Computed values

compound; space group; system; measured; theory; remark; result
MnPtCuAl; F-43m; AFM ↑↑↓↓; -; DFT (r2SCAN); doubtful; energy relative to the parallel start 65.09 meV per Mn atom
SrPbLa2CoTe2O12; R3; -; -; hybrid DFT (HSE06); -; hole mass (harmonic mean over directions) 4.618 m_e
B2 IrAl; -; [001] axis strained uniaxially by -0.75%; -; DFT (PBEsol); -; calculated band gap 0.00 eV
TlCdCrBr6; P312; on the lattice of TlCdCrCl6; -; rMS-RPBEl; -; largest spin moment on one atom 2.959 μB
Fe6C3N2; R-3m; -; -; MACE-MPA-0 (machine-learned potential); doubtful: it relaxed to a cell whose proportions differ from the given one's by over 8%; formation energy 0.15 eV per atom
Li2ZnSiS2Te2; C2; -; -; PET-MAD-S 1.6 (machine-learned potential); -; lowest optical phonon at the zone centre (negative if imaginary) 74.00 cm⁻¹
Y2SiMoO8; I-4; -; -; hybrid DFT (HSE06); -; mean electron effective mass 2.49 electron masses
Fe3Co3PdNi5; Pmm2; at 4 gigapascals; -; EAM (force field); -; volume 11.3 Å³ per atom
TaCoSe5; Cmcm; [100] axis strained uniaxially by +0.75%; -; hybrid DFT (HSE06); -; calculated band gap 0.00 eV
C8H4N2S2; P21/c; at 4 GPa; C8H4N2S2 (P21/c) at ambient pressure: volume 11.69 Å³/atom (153 K, diffraction); r2SCAN+rVV10; -; volume 9.7 Å³ per atom
HfMoSn2Se8; C2/m; biaxially strained by -1.5% in the (010) plane; -; r2SCAN+rVV10; -; "longest distance from Mo to its first shell of neighbours 2.599 Å; strain normal to the (010) plane 0.752 %"
B11 TiAu; P4/nmm; +1.6% uniaxial strain along [001]; -; hybrid DFT (HSE06); -; calculated band gap 0.00 eV
Cr3Ge; Fm-3m; +1% (111) biaxial strain, out-of-plane dimension fixed; -; DFT (PBEsol); -; "density of states within about 0.2 eV of the Fermi level 0.880 states/eV per atom; mean Fermi velocity 2.159 10⁵ m/s; spin polarisation near the Fermi level -54.71 %; largest spin moment on one atom 1.475 μB; magnetocrystalline anisotropy (positive for an easy axis) 0.001 meV/atom; magnetocrystalline anisotropy per volume (positive for an easy axis) 0.013 MJ/m³"
Fe2PtAl3; P4/mmm; -1% uniaxial strain along [100]; -; DFT-LDA; -; "density of states within about 0.2 eV of the Fermi level 0.744 states/eV per atom; spin polarisation near the Fermi level -35.22 %; largest spin moment on one atom 0.261 μB"
CaPdCuGa2; I-4m2; at 7.5 gigapascals; -; vdW-DF3-opt1; -; density of states within about 0.2 eV of the Fermi level 0.499 states/eV per atom
V2Ru; P-3m1; -; -; MACE-MPA-0 (machine-learned potential); -; volume 13.5 Å³ per atom
2H-InAgO2; P6_3/mmc; -; InAgO2 (R-3m): optical gap 1.9 eV (optical onset); hybrid DFT (HSE06); -; calculated band gap 1.69 eV
Sr2HfSbO6; P2_1/c; -; -; vdW-DF2; doubtful: it includes the strain energy of another functional's geometry; formation energy -2.90 eV per atom
CsRbMnCl4Br2; I-4m2; -; -; DFT (PBEsol); -; calculated band gap 0.86 eV
MgWCo4Ga2; P4/mmm; -; -; PBEsol+DMFT; -; "largest lasting moment of a d shell in the paramagnet 0.416 μB; largest instantaneous moment of a d shell 1.428 μB; mass enhancement of the quasiparticles 1.761"
half-Heusler YNiBi; -; biaxially strained by -2% in the (001) plane; -; optB88-vdW; -; volume 22.0 Å³ per atom
PbPtO3; Cmcm; -; -; DFT (PBEsol); doubtful: two programs disagree under PBEsol; "Poisson's ratio (Hill average) 0.331; longitudinal speed of sound in a polycrystal 4.090 km/s"
RbAlPH; P6_3mc; -; -; DFT (r2SCAN); -; bulk modulus 42 GPa
Al4W2Mo3; P-3m1; -; -; DFT (r2SCAN); -; volume 15.3 Å³ per atom